Q: What does r2SCAN meta-GGA give for hexagonal YRh3Ga2 in P6/mmm?
A: The colour CIELAB (L*) is 85, the colour CIELAB (a*) is -6, the colour CIELAB (b*) is 16 and the colour CIELAB (C*) is 17.

Task: estimate the r2SCAN meta-GGA result for tetragonal Mg3Ag12Ga in P4/mmm.
Answer: mean Bader basin volume (Mg) 6.2 Å³, mean Bader basin volume (Ag) 20.2 Å³ and mean Bader basin volume (Ga) 15.8 Å³

Q: What does r2SCAN+U give for monoclinic Rb2Cu2Mo3O12 in C2/c?
A: The mean Bader basin volume (Rb) is 27.8 Å³, the mean Bader basin volume (Cu) is 9.9 Å³, the mean Bader basin volume (Mo) is 10.9 Å³ and the mean Bader basin volume (O) is 17.4 Å³.

In the lab, AgBr (Fm-3m) shows a bulk modulus of 40.6 GPa (rock salt, single crystal, from stiffness constants). In the lab, AgBr (phase not stated) shows a pressure slope of the gap of -15.1 meV/GPa (7 K, indirect exciton gap, resonant Raman scattering).
Task: estimate the r2SCAN meta-GGA result for bromargyrite (AgBr).
Answer: gap slope with pressure -0.5 meV/GPa, computed gap slope with log volume 0.02 eV, computed least direct gap slope with log volume -3.61 eV and hydrostatic bulk modulus 45.5 GPa

Task: estimate the r2SCAN meta-GGA result for monoclinic TlRhF5 in C2/c.
Answer: computed band gap 0.75 eV

Task: estimate the r2SCAN meta-GGA result for TiPtAl in P63/mmc.
Answer: states at the Fermi level 0.48 per eV per atom

Task: estimate the r2SCAN+rVV10 result for trigonal RbKThCl6 in P-31c.
Answer: distance to the next valence band 0.00 eV

Q: What does r2SCAN meta-GGA give for tetragonal Zr2Ir5AlB2 in P4/mbm?
A: The computed band gap with spin-orbit coupling is 0.00 eV.

Task: estimate the r2SCAN+rVV10 result for K4La3CeTe8 in R-3m.
Answer: nearest neighbours (Ce–Te) 3.22 Å, nearest neighbours (La–Te) 3.24 Å and nearest neighbours (K–Te) 3.52 Å

Task: estimate the r2SCAN+U result for monoclinic Mn2O(PO4) in C2/c.
Answer: electrons per atom (filled shells, Mn 3d) 5.0, band centre from the valence band top (filled shells, Mn 3d) -3.14 eV, electrons per atom (filled shells, P 3p) 1.0, band centre from the valence band top (filled shells, P 3p) -6.54 eV, electrons per atom (filled shells, O 2p) 5.1 and band centre from the valence band top (filled shells, O 2p) -4.18 eV

Task: estimate the r2SCAN meta-GGA result for tetragonal ZrPd2Pt in P4/mmm.
Answer: formation energy -0.94 eV per atom

Task: estimate the r2SCAN meta-GGA result for ZrTaCr4 in F-43m.
Answer: nearest neighbours (Cr–Cr) 2.47 Å, nearest neighbours (Ta–Cr) 2.90 Å and nearest neighbours (Zr–Cr) 2.90 Å

In the lab, LiAlO2 (P41212) shows a quadrupole coupling of 3.33 MHz (for Al, for ²⁷Al, by nuclear magnetic resonance, on a single crystal).
Task: estimate the r2SCAN meta-GGA result for tetragonal gamma-LiAlO2.
Answer: quadrupole coupling size (Al) 3.07 MHz, highest NQR line (Al) 0.856 MHz, field gradient Vzz (O) 2.71 ×10²¹ V/m², field gradient's asymmetry (O) 0.68, quadrupole coupling size (O) 1.68 MHz and highest NQR line (O) 0.468 MHz

Q: What does r2SCAN meta-GGA give for tetragonal ZrNi9Sn2 in P4/mmm?
A: The mean Bader basin volume (Zr) is 11.9 Å³, the mean Bader basin volume (Ni) is 12.2 Å³ and the mean Bader basin volume (Sn) is 14.8 Å³.

Task: estimate the r2SCAN meta-GGA result for orthorhombic Na2PdSe2 in Cmc21.
Answer: elastic constant (C11) 103 GPa, elastic constant (C12) 22.8 GPa, elastic constant (C13) 20.5 GPa, elastic constant (C22) 49.3 GPa, elastic constant (C23) 26.6 GPa and elastic constant (C33) 46.7 GPa

Q: What does r2SCAN+U give for triclinic CsSn2MoF8 in P-1?
A: The site moments (Mo) is 1.77 μB.

Q: What does r2SCAN meta-GGA give for SrRu2Ga2B in P4/mmm?
A: The interband ε2 (3 eV) is 9.7 and the interband ε2 (5 eV) is 7.7.

Task: estimate the r2SCAN+rVV10 result for monoclinic As5Te7I in Cm.
Answer: elastic constant (C44) 25.7 GPa, elastic constant (C55) 13.7 GPa, elastic constant (C66) 11.5 GPa, elastic constant (C15) 4.2 GPa, elastic constant (C25) -7.1 GPa and elastic constant (C35) 1.0 GPa

Task: estimate the r2SCAN+U shifted to the HSE06 gap result for monoclinic Fe10O9F11 in Pm.
Answer: computed onset above band gap 0.05 eV, onset of direct absorption at 10 per μm 3.34 eV, direct absorption at 589 nm 0.043 per μm and efficiency of an ideal solar cell 0.5 μm thick by direct absorption 9.6 %

Q: What does r2SCAN+rVV10 give for rhombohedral Rb3La3NpSe8 in R-3m?
A: The electron density of states mass is 7.1 m_e, the effective density of conduction states at 300 K is 4.8e+20 per cm³, the distance to the next conduction band of its spin is 0.00 eV, the hole mass is 4.7 m_e, the hole density of states mass is 3.8 m_e and the effective density of valence states at 300 K is 1.8e+20 per cm³.

Q: What does r2SCAN+rVV10 shifted to the HSE06 gap give for monoclinic K2SeCl8 in C2/m?
A: The refractive index at long wavelengths is 2.02, the electronic permittivity is 4.10, the refractive index at 589 nm is 2.17, the birefringence at long wavelengths is 0.273, the birefringence at 589 nm is 0.389 and the Abbe number is 7.4.

Q: What does r2SCAN meta-GGA give for tetragonal TiPdCu in I4mm?
A: The mean Bader charge (Ti) is 1.49 e, the mean Bader charge (Pd) is -1.03 e and the mean Bader charge (Cu) is -0.46 e.

Experiment gives Na2ZnGe2Se6 (I4/mcm) a density of 4.303 g/cm³ (tetragonal, X-ray density).
Task: estimate the r2SCAN+rVV10 result for tetragonal Na2ZnGe2Se6 in I4/mcm.
Answer: energy above hull 8 meV/atom, cohesive energy 3.29 eV/atom and density 4.32 g/cm³

Task: estimate the r2SCAN meta-GGA result for Sc8MgZr2 in C2/m.
Answer: states at the Fermi level per eV per atom of its element (Sc 3d) 1.03 and states at the Fermi level per eV per atom of its element (Zr 4d) 0.88

Task: estimate the r2SCAN meta-GGA result for orthorhombic Sr2Ca5Ag2 in Cmce.
Answer: magnetic moment 0.07 μB per atom

Task: estimate the r2SCAN meta-GGA result for rhombohedral Ba2TiTaS6 in R-3m.
Answer: electrons per atom (filled shells, Ba 5p) 6.0, band centre from the valence band top (filled shells, Ba 5p) -13.32 eV, electrons per atom (filled shells, Ti 3d) 2.7, band centre from the valence band top (filled shells, Ti 3d) -3.25 eV, electrons per atom (filled shells, Ta 5d) 3.7 and electrons per atom (filled shells, S 3p) 4.9

Q: What does r2SCAN+rVV10 give for monoclinic C18H20 in P21/c?
A: The mean Bader basin volume (C) is 9.9 Å³ and the mean Bader basin volume (H) is 6.7 Å³.

Task: estimate the r2SCAN meta-GGA result for hexagonal YNiSb in P63mc.
Answer: reflectance (450 nm) 44 %, reflectance (550 nm) 52 %, reflectance (633 nm) 56 % and reflectance (650 nm) 55 %

Q: What does r2SCAN meta-GGA give for tetragonal TaPd2Zn in P4/mmm?
A: The computed band gap is 0.00 eV.

Task: estimate the r2SCAN+rVV10 result for triclinic BaRh2F12 in P-1.
Answer: magnetic moment 0.00 μB per atom

Task: estimate the r2SCAN+U result for triclinic Mg4FeO5 in P-1.
Answer: electron effective mass 11.00 electron masses

Q: What does r2SCAN meta-GGA give for ZrAu4 in I4/m (remark: metallic, and in good metals electrons carry most of the heat)?
A: The bulk over shear modulus is 4.42, the longitudinal sound speed is 3.55 km/s, the transverse sound speed is 1.48 km/s, the mean sound speed is 1.67 km/s, the Debye temperature is 190 K and the minimum lattice thermal conductivity is 0.53 W/(m K).